Compound	Symmetry	Case	Theory	Remark	Result	lab value
RhRu₄	P-3m1	-	r²SCAN	-	DOS within ~0.2 eV of EF 0.871 states/eV per atom	-
Hg₂SiTe₄ (101) surface	I-42m	d_slab = 11.1 Å	HSE	-	calculated smallest direct gap 1.943 eV	-
half-Heusler lithium magnesium nitride (110) surface	-	d_slab = 5.3 Å	sX-LDA	-	calculated VBM–CBM gap 1.24 eV	bulk LiMgN (alloy, Fm-3m): band gap 3.2 eV (photoacoustic spectroscopy)
TlCoB2O6	R-3	Ni substituting for Co, 1 in 4	MVS	doubtful: the cells may be in different spin or electronic states, so their differences needn't come from the stated change	total spin magnetic moment of the cell 12.99 μB; largest atomic spin magnetic moment 3.196 μB	-
AlRhRuSi	F-43m	neutral vacancy on the Al sublattice, supercell of 32 atoms	HSE	-	DOS within ~0.4 eV of EF 0.113 states/eV per atom	-
BiAg₂NaBr₆	R3	Zn incorporated on the Na sublattice, 1 out of 4	HSE	-	calculated largest gap near EF 2.200 eV; calculated energy gap between occupied and unoccupied states 0.000 eV	-
Ga₂PdRhLa	P4/nmm	-	r²SCAN	-	formation enthalpy -0.90 eV per atom	-
NbTaK₂O₆	Cm	Ti incorporated on the Nb sublattice, 1 out of 4	N12	doubtful: it includes the strain energy of another functional's geometry	substitution energy 1.67 eV	-
NbTa₂TiC₄ (110) surface	P4/mmm	d_slab = 11.0 Å	HSE	-	DOS within ~0.2 eV of EF 0.306 states/eV per atom	-
SnRhLa	P-62m	-	r²SCAN+SOC	-	DOS within ~0.2 eV of EF 0.697 states/eV per atom	-
Rb2LiCrI6	-	(10-10) film, about 14 Å thick (on the ordered crystal's own axes)	HSE03	-	VBM depth below vacuum 5.67 eV	-
IrBaO₅ (010) surface	P-1	d_slab = 11.6 Å	HSE	doubtful	calculated VBM–CBM gap 0.40 eV	-
IrRuLaB₂ (100) surface	I-4m2	d_slab = 7.8 Å	HSE	-	work function Φ 4.14 eV	-
MoVS4	-	I substituting for S (next to 2 Mo and 1 V) in a sheet, 1 in 24	vdW-DF3-opt2	doubtful	work function Φ 5.81 eV	-
GaTi₆N (11-20) surface	R-3	d_slab = 11.5 Å	HSE	-	work function Φ 3.67 eV	-
tetradymite-type Sb₂SeTe₂	-	-	optB88-vdW	-	calculated energy gap between occupied and unoccupied states 0.089 eV	-